Simulation summary

LAK predicts that O1-NiO2 (space group P-3m1) has an electron effective mass m* of 0.88 m_0.
HSE06 predicts that OsCoBa2O6 (space group I4/mmm) (lattice fixed to that of Sr2CoOsO6) has a max. atomic spin moment ms of 2.717 μ_B.
MACE-MPA-0 (machine-learned potential) predicts that In2Sn3Se3Te3 (space group C2/m) has a wavenumber of the lowest-lying optical phonon at the Brillouin zone centre (negative if imaginary) of -45.26 cm⁻¹.
rev-vdW-DF2 gives MnMoTe4 (space group P-3m1) a N(E) within ~0.2 eV of EF of 0.535 states/eV per atom, a spin polarization ratio near the Fermi energy of -22.28 % and a max. atomic spin moment ms of 2.660 μ_B.
HISS predicts that GdY3Al4O12 (space group Pm) has a calculated bandgap of 8.24 eV.
HSE06 gives YP5 (space group P2_1/m) a unit-cell edge length a of 4.944 Å, a b lattice parameter of 9.372 Å, a unit-cell parameter c of 5.335 Å, a ρ of 3.349 g/cm³, an avg. NN distance rNN of 2.289 Å and a lattice angle β of the conventional cell of 102.0 deg.
r2SCAN predicts that BiLiCa (space group P4/nmm) has a formation energy per atom of -0.94 eV atom⁻¹.
PBEsol gives Zn2RuZr3 (space group I4/mmm) (I4/mmm site ordering, fraction of unlike pairs = 56%) a volume of 17.5 Å³/atom.
r2SCAN+rVV10 predicts that C4H4BI3N2 (space group P-1) (remark: doubtful) has a directional harmonic mean hole mass ⟨1/mh*⟩⁻¹ of 1.531 m_0.
PET-OMAD-S (machine-learned potential) predicts that Sn4CdTe5 (space group I4) has a volume of 30.1 Å³/atom.
HSE06 gives WZnN2 (space group P6_3/mmc) a bulk modulus of 297 GPa.
HSE06 gives Mg2ZnHgTe4 (space group Pmm2) an energy per atom referenced to the Pm atomic arrangement of 2.006 meV/atom.
PET-MAD-S 1.6 (machine-learned potential) gives YIn2AlAs4 (space group I4/mmm) a bulk modulus of 75 GPa.
PBEsol predicts that Sc2CoGaGe (space group C2/m) has a volume of 16.8 Å³/atom.
LDA predicts that Si (space group P4_32_12) has a volume of 17.6 Å³/atom. Experimentally, Si (Fd-3m) has a volume of 20.02 Å³/atom (diffraction).
r2SCAN gives CoPd2Ni9 (space group I4/mmm) (I4/mmm order with 67% unlike pairs) a net magnetic moment μ of 0.77 μB/atom.
r2SCAN gives UPt4B (space group P6/mmm) (+1% biaxial strain in the (11-20) plane) (remark: doubtful: the cells may be in different spin or electronic states, so their differences needn't come from the stated change) a N(E) within ~0.4 eV of EF of 0.623 states/eV per atom, a spin polarization ratio near the Fermi energy of 51.79 %, a max. atomic spin moment ms of 2.517 μ_B and an energy difference ΔE with respect to the unstrained lattice of -12.11 meV/atom.
HSE06 predicts that Ru2BaSiP (space group I4mm) (remark: doubtful: it includes the strain energy of another functional's geometry) has a formation energy per atom of -0.92 eV atom⁻¹.
r2SCAN+D3(BJ) gives C14H14N4O4 (space group P-1) a volume of 9.1 Å³/atom. In the lab, C14H14N4O4 (P-1) shows a volume of 9.93 Å³/atom (298 K, diffraction).
r2SCAN gives Au2Rh6Ta (space group Immm) a formation energy per atom of -0.18 eV atom⁻¹.
r2SCAN predicts that Sn3InMg4Ba2 (space group P-4m2) has a volume of 29.2 Å³/atom.
PET-MAD-S 1.6 (machine-learned potential) gives CuMnV10Si4 (space group I-42m) (at a pressure of 5 GPa) a volume of 12.2 Å³/atom.
LDA gives MnPdNi4 (space group F-43m) (spins tetrahedral) a N(E) within ~0.4 eV of EF of 1.327 states/eV per atom, a max. atomic spin moment ms of 3.453 μ_B and a relative total energy (ferromagnetic start = 0) of 9.742 meV per Mn atom.
r2SCAN+D3(BJ) gives C16H6F4N2O2 (space group P2_1/c) (at a pressure of 4 GPa) (remark: without LO-TO splitting) a highest phonon wavenumber at q = 0 (without LO–TO splitting) of 3414 cm⁻¹.